DFT results

PBE predicts that a (0001) slab of Ni₂CoFe₄ (R3̄m, rhombohedral) (5.7 Å thick) has a work function of 3.75 eV. LDA predicts that the (10-10) surface of PtTe2 (P-3m1) (10.5 Å film) has a work function of 5.08 eV. As measured, PtTe2 (1T, P-3m1) has a work function of 4.65 eV (single crystal, (001) face, ultraviolet photoelectron spectroscopy). PBEsol gives a (100)-oriented slab of ordered Ga₀.₂₅Al₀.₇₅ (~13 Å slab cut parallel to the {211} planes of the cubic parent structure) a work function of 4.27 eV. PBE gives a (112̄0) slab of Ga₂CO (P3m1, trigonal) (8.3 Å thick) (remark: doubtful) a work function of 5.01 eV. r2SCAN gives a (101) slab of vanadium diantimonide (I4/mcm, tetragonal) (4.2 Å thick) a work function of 4.19 eV. PW91 gives a sheet of HfSeTe (P3m1) (4 layers) (remark: doubtful) a work function of 4.91 eV. PBE predicts that a (100) slab of PtZrSi₂ (Pmn2₁, orthorhombic) (6.1 Å thick) has a work function of 4.27 eV. r2SCAN gives the (001) surface of Fe4B3 (C2/c) (7.5 Å film) (remark: doubtful) a work function of 4.51 eV. rSCAN predicts that a (0001) slab of Ti₃Pb (P6₃/mmc, hexagonal) (9.4 Å thick) has a work function of 4.37 eV. r2SCAN predicts that an isolated sheet of SnZrSe₂Te₂ (Pm, monoclinic) (2-layer stack) (remark: doubtful) has a work function of 5.57 eV. PBE predicts that a (110) slab of Re₂TaTi (Fm3̄m, cubic) (8.9 Å thick) has a work function of 4.69 eV. r2SCAN+rVV10 gives the (100) surface of CrMnB8 (C2/m) (10.8 Å film) a work function of 5.40 eV. r2SCAN+SOC predicts that the (101) surface of Na2Au (I4/mcm) (8.7 Å film) has a work function of 2.73 eV. PBE predicts that a (010) slab of PdTiSi₂ (Pmc2₁, orthorhombic) (14.4 Å thick) has a work function of 4.63 eV. PBE gives a (101̄0) slab of AlIr₂Si₂ (P3̄m1, trigonal) (10.7 Å thick) a work function of 4.87 eV. PBEsol predicts that the (100) surface of WMoSi4 (C2/m) (7.9 Å film) has a work function of 4.53 eV. PBEsol predicts that the (010) surface of PdSeS (Pca21) (17.6 Å film) has a work function of 4.40 eV. PBE gives a (110) slab of NiCoFe₂ (P4/mmm, tetragonal) (3.6 Å thick) a work function of 4.67 eV. LDA gives a (010) film of TaMo (about 9 Å thick ({110} on the underlying cubic axes), with Ti for the outermost Ta) a work function of 4.11 eV. PBE predicts that a (001) slab of diiron nitride (Pbcn, orthorhombic) (7.1 Å thick) has a work function of 3.75 eV. LDA predicts that a sheet of rhombohedral graphite (C) (R-3m) (3 layers) (remark: doubtful) has a work function of 4.52 eV. As measured, C (graphene, P63/mmc) has a work function of 4.39 eV (monolayer, threshold X-PEEM). PBE gives a (112̄0) slab of Mn₂SrAs₂ (P3̄m1, trigonal) (5.9 Å thick) (remark: not the ground state) a work function of 3.23 eV. PBE gives the (100) surface of BiSbTe3 (Immm) (4.6 Å film) a work function of 3.71 eV. PBEsol predicts that a (100) slab of NiPd₂RuGe₂ (P4/nmm, tetragonal) (7.3 Å thick) has a work function of 4.73 eV.